{"formula": "trigonal Co₂PdPtNi₂", "sg": "P3m1, No. 156", "case": "2:2 superlattice", "xc": "DFT-PBEsol", "net magnetization [μB/atom]": 0.92}
{"formula": "tetragonal SrTiO₃", "sg": "P4mm, No. 99", "observed": "SrTiO3 (Pm-3m): electron mass = 1.8 mₑ (roughly, a density-of-states mass, at light doping, below 9 K, from the electronic specific heat, on Nb-doped single crystals)", "xc": "LDA+U", "electron band mass [m0]": 0.63}
{"formula": "trigonal Cd₂AsCl", "sg": "P3m1, No. 156", "xc": "PET-MAD-S 1.6 (machine-learned potential)", "formation energy per atom [eV/atom]": -0.52}
{"formula": "hexagonal PtAu", "sg": "P6̄m2, No. 187", "xc": "PET-OMat-S (machine-learned potential)", "atomic volume [Å3/atom]": 16.7}
{"formula": "Ti4AlGaC2", "sg": "P-6m2", "case": "1 + 1 superlattice", "xc": "RPBE", "density of states N(E) averaged over approximately EF ± 0.4 eV [states/eV per atom]": 0.380}
{"formula": "tetragonal Ga₂SbAs", "sg": "P4̄m2, No. 115", "case": "3:3 superlattice", "xc": "PET-MAD-S 1.6 (machine-learned potential)", "Debye temperature from elastic constants [K]": 287.6}
{"formula": "Hg2Zn2SeSTe2", "sg": "P3m1", "case": "1 + 1 superlattice", "xc": "SevenNet-0 (machine-learned potential)", "B0 [GPa]": 43}
{"formula": "NiPd", "sg": "P-6m2", "case": "3 + 3 superlattice", "xc": "DFT-PBE", "formation energy per atom [eV/atom]": 0.09}